SnIrRuMg [No. 216]; DFT-PBEsol (remark: without LO-TO splitting); ω_max(Γ): 309 1/cm
Al2Y2Sc3N7 [No. 160]; PET-OMAD-S (machine-learned potential) (remark: without LO-TO splitting); ω_max(Γ): 675 1/cm
indium(III) arsenate [No. 20]; DFT-PBEsol (remark: doubtful: it relaxed to a cell whose proportions differ from the given one's by over 8%; without LO-TO splitting); ω_max(Γ): 861 1/cm
Ti2NbAl [P4/mmm]; DFT-PBEsol (remark: without LO-TO splitting); ω_max(Γ): 300 1/cm
Ge5SnSe4Te2 [No. 25]; PET-OMAD-S (machine-learned potential) (remark: without LO-TO splitting); ω_max(Γ): 142 1/cm
Fe2CrTe4 [No. 12]; MACE-MPA-0 (machine-learned potential) (remark: without LO-TO splitting); ω_max(Γ): 189 1/cm
CuSr2Sb [No. 225]; PET-OMat-S (machine-learned potential) (remark: without LO-TO splitting); ω_max(Γ): 112 1/cm
IrRuVSi3 [No. 25]; MACE-MPA-0 (machine-learned potential) (remark: without LO-TO splitting); ω_max(Γ): 327 1/cm
ZnCdMg2O4 [No. 156], +2.4% (0001) biaxial strain, out-of-plane dimension fixed; DFT-PBEsol (remark: without LO-TO splitting); ω_max(Γ): 574 1/cm
Mg3Co2Y [No. 191]; HSE03 (remark: without LO-TO splitting); ω_max(Γ): 407 1/cm
Co8Ge [No. 139]; PET-OMat-S (machine-learned potential) (remark: without LO-TO splitting); ω_max(Γ): 259 1/cm
NiCuTi4 [No. 123]; DFT-PBEsol (remark: without LO-TO splitting); ω_max(Γ): 316 1/cm
C2N2O6S2 [C2/c], at 3 GPa; HSE06+D3(BJ) (remark: without LO-TO splitting); ω_max(Γ): 1796 1/cm
Mo3S5Se [No. 156]; GFN1-xTB (tight binding) (remark: doubtful: it relaxed to a cell whose proportions differ from the given one's by over 8%; without LO-TO splitting); ω_max(Γ): 400 1/cm
Zn6STe5 [No. 156]; PET-OMat-S (machine-learned potential) (remark: without LO-TO splitting); ω_max(Γ): 289 1/cm
cubic CsPbCl3 [Pm-3m], -1% biaxial strain in the (001) plane; MACE-MPA-0 (machine-learned potential) (remark: without LO-TO splitting); ω_max(Γ): 122 1/cm
half-Heusler PbPtHf; vdW-DF3-opt2 (remark: without LO-TO splitting); ω_max(Γ): 151 1/cm
LuNiSi [I41md]; DFT-PBEsol (remark: without LO-TO splitting); ω_max(Γ): 412 1/cm
ScZrC4 [No. 191]; DFT-PBEsol (remark: without LO-TO splitting); ω_max(Γ): 667 1/cm
LaSO [No. 64]; DFT-PBEsol (remark: without LO-TO splitting); ω_max(Γ): 502 1/cm [measured: highest zone-centre phonon 498 cm⁻¹ (powder, Raman)]
NiO [Fm-3m], +1.6% biaxial strain in the (001) plane; SevenNet-0 (machine-learned potential) (remark: not the ground state; without LO-TO splitting); ω_max(Γ): 261 1/cm [measured: NiO (Fm-3m): highest zone-centre phonon 399 cm⁻¹ (at room temperature, by infrared reflectivity, on a single crystal)]
AuC2N3 [No. 63]; rVV10 (remark: without LO-TO splitting); ω_max(Γ): 2349 1/cm
Y4AsP2Se [No. 10]; PET-MAD-S 1.6 (machine-learned potential) (remark: without LO-TO splitting); ω_max(Γ): 282 1/cm
Al6Ba4O12Te [No. 217]; MACE-MPA-0 (machine-learned potential) (remark: without LO-TO splitting); ω_max(Γ): 887 1/cm